At the r²SCAN level, substitutional bromine on the tellurium site (site 1 of 3) in magnesium mercury telluride MgHg$_2$Te$_3$ (space group Cc, #9) (1 in 18) shows a lattice constant a of 8.035 Å, a lattice constant b of 13.93 Å, a lattice constant c of 8.055 Å, a mean distance from the doped site to its 4 nearest neighbours of 3.156 Å and a change in volume per atom of 1.483 %.

According to r²SCAN, Na substituting for Ge in half-Heusler TiPtGe (space group F-43m) (1 in 8) has a lattice constant a of 5.981 Å, a mean distance from the doped site to its 4 nearest neighbours of 2.667 Å and a change in volume per atom of 1.695 %.

At the r²SCAN level, Ba4Au3Zn (space group Pmm2) shows a lattice constant a of 4.551 Å, a lattice constant b of 4.899 Å and a lattice constant c of 12.28 Å.

At the GGA-PBEsol level, substitutional hafnium on the zirconium site (next to 12 Co and 4 Zr) in intermetallic Zr$_3$Co$_8$In (space group P3m1, #156) (11.1% Hf) shows a lattice constant a of 4.806 Å, a lattice constant c of 7.888 Å, a mean distance from the doped site to its 16 nearest neighbours of 2.851 Å and a change in volume per atom of -0.120 %.

According to r²SCAN, intermetallic BaCu$_2$In (space group R$\bar{3}$m, #166) has a lattice constant a of 4.518 Å and a lattice constant c of 17.06 Å.

At the r²SCAN level, substitutional hafnium on the molybdenum site (site 2 of 2) in ordered W$_{0.2}$Mo$_{0.8}$Rh (space group P4/mmm, #123) (25% Hf) shows a lattice constant a of 2.775 Å, a mean distance from the doped site to its 12 nearest neighbours of 2.827 Å and a change in volume per atom of 2.980 %.

According to r²SCAN, intermetallic Fe$_2$ZnAl (space group I$\bar{4}$m2, #119) has a lattice constant a of 3.644 Å and a lattice constant c of 7.656 Å.

At the r²SCAN level, substitutional lead on the indium site (next to 3 As and 1 Sb) in As$_5$Ga$_4$In$_4$Sb$_3$ (space group Amm2, #38) (25% Pb) shows a lattice constant a of 4.320 Å, a lattice constant b of 8.632 Å, a lattice constant c of 24.59 Å, a mean distance from the doped site to its 4 nearest neighbours of 2.824 Å and a change in volume per atom of 2.811 %.

According to r²SCAN, substitutional aluminum on the magnesium site (site 3 of 3) in magnesium zinc oxide Mg$_5$ZnO$_6$ (space group R3, #146) (1 in 20) has a lattice constant a of 5.663 Å, a lattice constant c of 15.34 Å, a mean distance from the doped site to its 4 nearest neighbours of 1.800 Å and a change in volume per atom of 0.298 %.

Measurements on Ta2Co (I4/mcm) find a = 6.116, c = 4.969 Å (diffraction). According to r²SCAN, intermetallic Ta$_2$Co (space group I4/mcm, #140) has a lattice constant a of 6.080 Å, a lattice constant c of 4.965 Å, a density of 15.23 g/cm³, a mean distance to the nearest neighbour of 2.559 Å and a mean distance from Ta to its 15 nearest neighbours of 2.970 Å.

According to HSE06, SrInSnH (space group P3m1) has a lattice constant a of 4.669 Å, a lattice constant c of 5.257 Å, a density of 5.389 g/cm³, a mean distance to the nearest neighbour of 2.342 Å and a mean distance from Sr to its 3 nearest neighbours of 2.716 Å.

According to r²SCAN, intermetallic Au$_4$CuInSn$_6$ (space group R3, #146) has a lattice constant a of 7.658 Å and a lattice constant c of 16.45 Å.